## CdI2-type stannic selenide
PBE0@PBE results
calculated bandgap energy: 1.58 eV
observed: band gap 1.0 eV

## SnSiO4 (C2221), (110) surface, 15.3 Å film
PBE0@PBE results
calculated bandgap energy: 5.10 eV

## Li₂NbO₆Ta (C2)
HSE06@PBE results
calculated bandgap energy: 5.74 eV

## Pb4Zr2HfSnO12 (I4mm)
DFT (PBE) results
calculated bandgap energy: 2.29 eV

## Ba₂LaO₆Ta (C2/m)
HSE06@PBE results
calculated bandgap energy: 5.31 eV

## rutile-type ZrO2 (P42/mnm), (001) surface, 6.5 Å film
HSE06@PBE results
calculated bandgap energy: 5.93 eV
observed: bulk ZrO2 (phase not stated): band gap 5.8 eV (indirect)

## BiSbSeTe₂ (R3m), two-dimensional crystal, 3-layer slab
HSE06@PBE results
calculated bandgap energy: 0.50 eV

## elemental silicon (Si)
GW (G0W0 from PBE) results
calculated bandgap energy: 1.01 eV
observed: band gap 1.12 eV (cubic, 298 K)

## Al₂GaInN₄ (P3m1)
HSE06@PBE results
calculated bandgap energy: 2.27 eV

## cubic SrTiO3 (Pm-3m)
r2SCAN0 results
calculated bandgap energy: 4.32 eV
observed: band gap 3.25 eV (cubic perovskite)

## BeSnP2 (I-42d), (110) surface, 7.6 Å film
HSE06@PBE results
calculated bandgap energy: 1.26 eV

## AlGaSSe, two-dimensional crystal
HSE06 hybrid DFT results
calculated bandgap energy: 2.70 eV

## As₂In₃P(11-20) (P3m1), film thickness 8.5 Å
r2SCAN+rVV10 results
calculated bandgap energy: 1.32 eV
observed: bulk As2In3P (alloy, F-43m): band gap 0.7 eV (0 K, transmission edge and photoluminescence)

## titanium(III) nitride (TiN), (001) face, film thickness 17.0 Å
DFT (PBE) results
calculated bandgap energy: 0.00 eV
observed: bulk TiN (rock-salt (B1), Fm-3m): band gap 0 eV (a metal, no gap)

## monoclinic yttrium sesquioxide(100), film thickness 18.2 Å
DFT (PBE) results
calculated bandgap energy: 3.79 eV
observed: bulk Y2O3 (Ia-3): band gap 5.5 eV

## ordered Sn₀.₂₅Si₀.₇₅ (Fmm2)
HSE06 hybrid DFT results
calculated bandgap energy: 0.62 eV

## As₂BaCr₂(101) (I4/mmm), film thickness 7.6 Å
r2SCAN meta-GGA results
remark: not the ground state
calculated bandgap energy: 0.00 eV
observed: bulk As2BaCr2 (I4/mmm): band gap 0 eV (a metal, no gap)

## AsCuS, (001)-oriented film, ~11 Å thick, outermost As replaced by Bi
r2SCAN meta-GGA results
calculated bandgap energy: 0.00 eV

## GaSbTe₃, two-dimensional crystal
DFT (PBE) results
calculated bandgap energy: 0.00 eV

## AlNaO₆Si₂ jadeite
HSE06@PBE results
calculated bandgap energy: 7.32 eV

## rock-salt caesium fluoride
DFT-LDA results
calculated bandgap energy: 5.09 eV
observed: band gap 10.0 eV

## In2SeS (P3m1), sheet, 1 layer
PBE+D3 results
calculated bandgap energy: 1.86 eV

## PbTiO3 (R3m)
HSE06 hybrid DFT results
calculated bandgap energy: 3.63 eV

## ZrHfSiO6 (P2)
HSE06 hybrid DFT results
calculated bandgap energy: 6.26 eV